According to AM05, CaPtAl (P4/nmm) has a theoretical band gap of 0.00 eV.
At the DFT (PBEsol) level, the (11-20) surface of KCrO2 (P63/mmc) (6.1 Å film) (remark: not the ground state) shows a VBM depth below vacuum of 1.58 eV.
At the DFT (PBEsol) level, a (110)-oriented surface of K2ZrF6 (#15) (thickness t = 11.3 Å) shows a theoretical minimum direct energy gap of 6.006 eV.
According to DFT (PBEsol), RbGdO2 (#166) has a largest on-site spin moment of 6.859 Bohr magnetons.
According to r2SCAN meta-GGA, a neutral Pt-on-Zn antisite in Mg5Pt4Zn4 (P-1) (26-atom cell, from the pure elements) has a defect formation energy of -0.37 eV.
At the MACE-MPA-0+D3(BJ) (machine-learned potential) level, weberite-type Y3TaO7 (#20) shows a volume of 13.4 Å3/atom. Measurements on it find a volume of 13.17 Å³/atom (diffraction).
According to DFT (PBEsol), TaRuSi (P21/m) (remark: without LO-TO splitting) has a highest phonon wavenumber at q = 0 (without LO–TO splitting) of 431 cm⁻¹.
At the MS1 level, neutral antisite magnesium on the cobalt sublattice (Mg(Co)) in tetragonal Mg2CoH5 (calculated in a cell of 32 atoms) (remark: doubtful) shows a M_tot per cell of 0.999 Bohr magnetons.
According to DFT (PBEsol), a (100)-oriented surface of NbPd7 (#139) (thickness t = 3.9 Å) has an electronic density of states near the Fermi level (within about 0.2 eV) of 0.691 states/eV per atom.
At the r2SCAN meta-GGA level, the (110) surface of In3Se2S2 (C2/m) (14.8 Å film) shows a ⟨dNN⟩ of 2.593 Å, a film thickness measured between the outermost atomic centers of 13.87 Å and a minimum interatomic distance of 2.452 Å.
According to DFT-LDA, ZrRh3Zn2 (#164) has an electronic density of states near the Fermi level (within about 0.4 eV) of 0.376 states/eV per atom.
According to SevenNet-0 (machine-learned potential), CoAuCu4Sn6 (#12) has a heat of formation of -0.07 eV atom⁻¹.